| compound | symmetry | experiment | theory | remark | result |
|---|---|---|---|---|---|
| HgFe2Br8 | C2/m | - | r2SCAN+U+rVV10 shifted to the HSE06 gap | - | calculated absorption onset relative to the band gap 0.20 eV; direct-transition absorption onset at α = 10 × 10⁴ cm⁻¹ 2.82 eV; direct-transition absorption coefficient α(589 nm) 0.00 per μm; limiting efficiency of a 0.5-micrometre-thick solar cell based on the direct absorption spectrum 10.3 % |
| monoclinic C<sub>3</sub>H<sub>7</sub>N<sub>3</sub>O<sub>5</sub> | C2/c | - | r2SCAN+rVV10 | - | heat of formation -0.83 eV per atom |
| trigonal Al<sub>2</sub>TaZr<sub>3</sub>C<sub>2</sub> | P3m1 | - | DFT-r2SCAN | - | heat of formation -0.70 eV per atom |
| rhombohedral NiFeP<sub>2</sub>O<sub>8</sub> | R3 | - | r2SCAN+U | - | convex hull distance ΔE<sub>hull</sub> 119 meV per atom; D<sub>calc</sub> 3.60 g cm⁻³ |
| triclinic C<sub>9</sub>H<sub>16</sub>CuN<sub>2</sub>O<sub>7</sub> | P-1 | - | r2SCAN+rVV10 | - | effective electron mass m*<sub>e</sub> (∥ [10−1]) 32 m0 |
| rhombohedral C<sub>2</sub>PCl<sub>9</sub> | R-3m | - | r2SCAN with spin–orbit coupling | - | spin-orbit-induced spin splitting in the valence band 0.00 meV; valence-band spin-splitting coefficient α 0.00 eV Å; conduction band spin-splitting energy 0.00 meV; conduction-band spin-splitting constant α 0.00 eV Å |
| cubic SnGe<sub>7</sub> | P-43m | - | DFT-r2SCAN | - | Pugh ratio (K/G) 1.36; v<sub>l</sub> 4.91 km s⁻¹; transverse sound velocity 3.00 km s⁻¹; average speed of sound 3.31 km s⁻¹; Debye temperature (Θ<sub>D</sub>) 340 K; minimum lattice thermal conductivity 0.72 W/m·K |
| rhombohedral AcIn<sub>2</sub>RbBr<sub>6</sub> | R3 | - | r2SCAN+rVV10 shifted to the HSE06 gap | - | direct-transition absorption onset at α = 1 × 10⁴ cm⁻¹ 4.10 eV; calculated absorption onset relative to the band gap 0.18 eV; direct-transition absorption onset at α = 10 × 10⁴ cm⁻¹ 4.14 eV; direct-transition absorption coefficient α(589 nm) 0.00 per μm; limiting efficiency of a 0.5-micrometre-thick solar cell based on the direct absorption spectrum 0.0 % |
| Ce2NiCrS5 | Cmc21 | - | DFT-r2SCAN | - | atomic volume 19.6 Å³/atom |
| orthorhombic GaMnFe<sub>2</sub> | Immm | - | DFT-r2SCAN | - | spectral reflectance R(λ) at 450 nm 47 %; spectral reflectance R(λ) at 550 nm 51 %; spectral reflectance R(λ) at 633 nm 54 %; spectral reflectance R(λ) at 650 nm 55 % |
| TiNi3Zn2 | P4/mmm | - | DFT-r2SCAN | - | width of the photon-energy range with hyperbolic dispersion 0.00 eV; mean imaginary part of the interband dielectric function from 800 to 2500 nm 41 |
| MgAl2O4 | P3m1 | - | DFT-r2SCAN | - | Al 3p PDOS per atom integrated over occupied states 0.7; VBM-referenced center of mass of the occupied Al 3p partial DOS -3.68 eV; O 2p PDOS per atom integrated over occupied states 5.3; VBM-referenced center of mass of the occupied O 2p partial DOS -2.49 eV |
| cubic Ag<sub>4</sub>MgSr | F-43m | - | DFT-r2SCAN | metallic, and in good metals electrons carry most of the heat | Pugh ratio (K/G) 3.53; v<sub>l</sub> 3.51 km s⁻¹; transverse sound velocity 1.59 km s⁻¹; average speed of sound 1.80 km s⁻¹; Debye temperature (Θ<sub>D</sub>) 192 K; minimum lattice thermal conductivity 0.48 W/m·K |
| tetragonal SnNi<sub>2</sub>U<sub>2</sub> | P4/mbm | - | DFT-r2SCAN | - | DOS at E<sub>F</sub> 0.80 per eV per atom |
| monoclinic V<sub>2</sub>Ca<sub>3</sub>O<sub>8</sub> | C2/m | - | DFT-r2SCAN | - | electron effective mass 2.50 m0 |
| trigonal IrSrSiO<sub>6</sub> | P312 | - | DFT-r2SCAN | - | convex hull distance ΔE<sub>hull</sub> 76 meV per atom; crystal binding energy relative to isolated atoms 5.46 eV per atom; D<sub>calc</sub> 5.85 g cm⁻³; energy of formation including the spin-orbit interaction -2.070 eV per atom |
| WMoB2 | I41md | - | DFT-r2SCAN | - | heat of formation -0.46 eV per atom |
| monoclinic FeMg<sub>5</sub>O<sub>6</sub> | C2/m | - | r2SCAN+U shifted to the HSE06 gap | - | refractive index n (λ → ∞) 1.78; optical permittivity ε<sub>opt</sub> 3.16; RI at 589 nm 1.80; zero-frequency electronic birefringence Δn(0) 0.011; double refraction for 589 nm light 0.012; V-number 48 |
| orthorhombic Ti<sub>2</sub>Cs<sub>3</sub>Br<sub>9</sub> | Cmc2<sub>1</sub> | - | DFT-HSE06 | - | maximum magnitude of the atomic-sphere moment μ(Ti) 0.85 μ_B |
| rhombohedral AmPaBa<sub>2</sub>O<sub>6</sub> | R-3m | - | r2SCAN shifted to the HSE06 gap | - | direct-transition absorption onset at α = 1 × 10⁴ cm⁻¹ 3.26 eV; calculated absorption onset relative to the band gap 0.19 eV; direct-transition absorption onset at α = 10 × 10⁴ cm⁻¹ 4.52 eV; direct-transition absorption coefficient α(589 nm) 0.00 per μm; limiting efficiency of a 0.5-micrometre-thick solar cell based on the direct absorption spectrum 0.7 % |
| tetragonal Sn<sub>4</sub>IrRh<sub>3</sub>Ba<sub>2</sub> | P-4m2 | - | DFT-r2SCAN | - | heat of formation -0.60 eV per atom |
| trigonal CuAsF<sub>6</sub> | P-31c | - | r2SCAN shifted to the HSE06 gap | - | calculated absorption onset relative to the band gap 0.04 eV; direct-transition absorption onset at α = 10 × 10⁴ cm⁻¹ 2.27 eV; direct-transition absorption coefficient α(589 nm) 8.8 per μm; limiting efficiency of a 0.5-micrometre-thick solar cell based on the direct absorption spectrum 29.4 % |
| triclinic HfBa<sub>4</sub>N<sub>4</sub> | P-1 | - | DFT-r2SCAN | - | mean Bader atomic volume of barium 26.8 Å^3; mean Bader atomic volume of hafnium 13.9 Å^3; mean Bader atomic volume of nitrogen 20.0 Å^3 |
| tetragonal BiIn | P4/nmm | volume = 29.88 Å³/atom (diffraction) | r2SCAN+rVV10 | - | atomic volume 30.5 Å³/atom |
| monoclinic CuBiAgF<sub>6</sub> | C2/c | - | r2SCAN+U | - | heat of formation -1.97 eV per atom |
| monoclinic Sc<sub>6</sub>As<sub>3</sub>Se<sub>2</sub>S | C2/m | - | DFT-r2SCAN | - | unscreened plasma frequency 4.26 eV; rms electron group velocity at E<sub>F</sub> 5.87 ×10⁵ m/s; λ × ρ<sub>0</sub> 16.6 ×10⁻¹⁶ Ω m²; lowest Drude plasma frequency 3.92 eV; ħω_p (max) 4.56 eV; resistivity scaling figure of merit ρλ for the best axis 15.0 ×10⁻¹⁶ Ω m² |
| monoclinic Ga<sub>5</sub>Fe<sub>2</sub>Ti<sub>4</sub> | P2/m | - | DFT-r2SCAN | - | mean Bader atomic volume of titanium 10.7 Å^3; mean Bader atomic volume of iron 15.0 Å^3; mean Bader atomic volume of gallium 18.7 Å^3 |
| triclinic C<sub>16</sub>H<sub>30</sub>N<sub>2</sub>NiO<sub>10</sub> | P-1 | - | r2SCAN+rVV10 | - | hole effective mass along a direction 21° from [11−1] 5.9 m0; hole effective mass along a direction 17° from [011] 7.1 m0; hole effective mass along a direction 14° from [101] 10 m0 |
| monoclinic InCoRbF<sub>6</sub> | C2/c | - | DFT-HSE06 | - | maximum magnitude of the atomic-sphere moment μ(Co) 2.62 μ_B |
| tetragonal La<sub>4</sub>Sr<sub>2</sub>As<sub>3</sub>O<sub>2</sub> | I4/mmm | - | r2SCAN+rVV10 | - | mean imaginary part of the interband dielectric function from 800 to 2500 nm 10 |
| hexagonal Au<sub>2</sub>U | P6/mmm | - | DFT-r2SCAN | - | unscreened plasma frequency 2.76 eV; rms electron group velocity at E<sub>F</sub> 3.98 ×10⁵ m/s; λ × ρ<sub>0</sub> 31.3 ×10⁻¹⁶ Ω m²; lowest Drude plasma frequency 2.36 eV; ħω_p (max) 3.43 eV; resistivity scaling figure of merit ρλ for the best axis 20.7 ×10⁻¹⁶ Ω m² |
| monoclinic NdCsP<sub>4</sub>O<sub>12</sub> | P2<sub>1</sub> | - | DFT-r2SCAN | - | stiffness coefficient c<sub>11</sub> 97.8 GPa; stiffness coefficient c<sub>12</sub> 35.5 GPa; stiffness coefficient c<sub>13</sub> 27.9 GPa; stiffness coefficient c<sub>22</sub> 90.6 GPa; stiffness coefficient c<sub>23</sub> 33.7 GPa; stiffness coefficient c<sub>33</sub> 78.0 GPa |